At the HSE level, Rb2ThBr2I4 (space group C2/m) (on the lattice of Cs2ThBr2I4) shows a calculated smallest direct gap of 4.181 eV.

According to mBEEF, GaAl5As5Sb (space group P3m1) has a calculated smallest direct gap of 0.636 eV.

According to HSEsol, tetragonal Cs₄Sr₄AsPBi₂ (space group I4mm) has a calculated smallest direct gap of 1.535 eV.

At the HSE level, orthorhombic Cu₃AsS₄ (space group Pmn2₁) (ε_biax = +0.5% in the (100) plane) (remark: doubtful: the result may owe much to the strain of another method's geometry) shows a calculated smallest direct gap of 0.961 eV. In the lab, unstrained Cu3AsS4 (Pmn21) shows a smallest direct gap of 1.44 eV (optical and photocurrent spectra).

According to DD-PBE0, MgCd3S4 (space group P-43m) (-1.6% biaxial strain in the (001) plane) has a calculated smallest direct gap of 2.963 eV.

At the HISS level, orthorhombic CaBa₂Na₃P₂Sb (space group Amm2) shows a calculated smallest direct gap of 1.798 eV.

According to PBEsol+D3(BJ), orthorhombic InCsBr₃ (space group Imm2) (ε_biax = -4.5% in the (001) plane) has a calculated smallest direct gap of 2.534 eV.

According to HSE, monoclinic YInSc₄N₆ (space group C2/m) has a calculated smallest direct gap of 2.533 eV.

According to LDA, CdSnGeO5 (space group C2/c) has a calculated smallest direct gap of 1.709 eV.

At the optB88-vdW level, α-divanadium pentoxide (+1% equibiaxial strain in (001), other strain components zero) shows a calculated smallest direct gap of 2.066 eV. In experiments on unstrained V2O5 (Pmmn), the smallest direct gap is 2.3 eV (powder, diffuse reflectance).

At the B3PW91 level, K2PdS2 (space group Immm) shows a calculated smallest direct gap of 3.140 eV.

According to HSE, orthorhombic ZnHgS₂ (space group Pmn2₁) has a calculated smallest direct gap of 1.497 eV.